Simulation summary

HSE12s predicts that HfPtNi<sub>2</sub> [P4/mmm] has a softest optical mode frequency at q = 0 (negative if unstable) of 104.5 cm-1.
HSE06 predicts that Pd<sub>3</sub>Rh [Pm-3m] (on the lattice of Pd3Ag) has a softest optical mode frequency at q = 0 (negative if unstable) of 136.6 cm-1.
In experiments on GaSe (P63mc), the band gap is 3.0 eV (film, 2 layers, 77 K, scanning tunnelling spectroscopy). r2SCAN0 gives 4H-gallium selenide (+1% uniaxial strain along [1-100]) a calculated band gap of 2.64 eV.
vdW-DF-cx predicts that La<sub>4</sub>IrZn<sub>3</sub> [P4/mmm] has a calculated band gap of 0.00 eV.
PBEsol gives SnTeSe [Pmn2<sub>1</sub>] a V/N of 30.0 A^3/atom.
PET-OMat-S (machine-learned potential) gives Ni<sub>2</sub>CuAl [I-4m2] a V/N of 11.6 A^3/atom.
LDA predicts that Ba2AgCu [R3m] (-3% biaxial strain in the (11-20) plane) has an average DOS within approximately ±0.2 eV of the Fermi level of 0.535 states/eV per atom, a Fermi velocity averaged over the Fermi surface of 4.397 10⁵ m/s, a total energy per atom referenced to zero strain of 7.349 meV atom⁻¹ and a mean in-plane stress (negative in compression) of -1.149 GPa.
PBEsol gives AgAu<sub>5</sub>TaNbS<sub>8</sub> [P-4m2] (remark: doubtful) a static k value of 7.6.
PBEsol predicts that Mg<sub>2</sub>Zn<sub>5</sub>Se<sub>7</sub> [R3m] has a V/N of 23.4 A^3/atom.
When Ba2LaRuO6 (P-1) is measured, the volume is 15.59 Å³/atom (diffraction). r2SCAN+D3(BJ)-ATM gives Ba2LaRuO6 [P-1] (remark: not the ground state) a V/N of 15.6 A^3/atom.
r2SCAN+D3(BJ) gives BeZnTe<sub>2</sub> [P3m1] (-2.25% biaxial strain in the (0001) plane) a calculated smallest valence-to-conduction band gap at the same k-point of 2.385 eV.
PBEsol predicts that NaPbSb [P63mc] has a softest optical mode frequency at q = 0 (negative if unstable) of 31.98 cm-1.
DD-r2SCANH gives Y<sub>2</sub>S<sub>2</sub>Se [Immm] (+6.75% shear strain between [010] and [100]) a calculated band gap of 3.04 eV.
BEEF-vdW gives tetragonal copper(I) tetraiodomercurate(II) a formation energy of -0.39 eV per atom.
TASK gives ZnAlGaSe<sub>2</sub>STe [P1] a harmonic mean of the directional hole effective masses of 0.412 mₑ.
PBEsol gives Hf<sub>5</sub>Mo [Cmmm] (on the lattice of Ta5Mo) (remark: without LO-TO splitting) a highest-frequency Γ mode without LO–TO splitting of 209 cm-1.
r2SCAN+D3(BJ)-ATM gives Pd<sub>3</sub>Cu [Pm-3m] an average DOS within approximately ±0.2 eV of the Fermi level of 0.936 states/eV per atom, a directionally averaged bare plasma frequency of 6.938 eV and a ρ<sub>0λ</sub> averaged over transport directions of 6.117 10⁻¹⁶ Ω m².
r2SCAN gives TiRh2Zn [Fm-3m] an e-ph coupling constant of 0.067 and an electronic MFP λ<sub>e</sub> (T = 300 K) of 37.33 nm.
r2SCAN gives Hf2Ni2GaSb [I-42d] a V/N of 17.7 A^3/atom.
HSE06 predicts that NbWSiC<sub>3</sub> [P3m1] (+1.6% biaxial strain in the (10-10) plane, other dimensions held) has a calculated band gap of 0.00 eV.
PBEsol gives Ti<sub>2</sub>Ni [I4/mmm] a calculated band gap of 0.00 eV.
HISS+SOC predicts that CsSiS<sub>3</sub> [P-1] (remark: doubtful: the cell's symmetry or starting geometry may have kept it from a lower structure) has a V/N of 28.0 A^3/atom.
r2SCAN predicts that Ba<sub>4</sub>Hf<sub>3</sub>SnO<sub>12</sub> [P4/mmm] has a density ρ of 8.012 g cm⁻³, a mean nearest-neighbor separation of 2.249 Å, an a-axis length of 4.171 Å, a unit-cell edge length c of 16.62 Å and an average distance from the Sn site to its 6 nearest neighbors of 2.073 Å.
PBEsol predicts that KLi<sub>2</sub>F<sub>3</sub> [Immm] has a calculated band gap of 7.17 eV.